First-principles data

crystal, symmetry, system, functional, atomic volume [Å3/atom], experiment
hafnium nickel silicide HfNi2Si2, "I4/mmm, No. 139", -1% biaxial strain in the (001) plane, DFT-PBEsol, 13, -
zinc-blende CdS, F-43m, -, DFT-PBEsol, 25, volume 24.81 Å³/atom (diffraction)
Hf5SiN8, "I-4, No. 82", -, PET-MAD-S 1.6 (machine-learned potential), 13, -
zirconium titanium niobium nitride ZrTiNbN3, "Imm2, No. 44", +0.8% biaxial strain in the (001) plane, RPBE, 11, -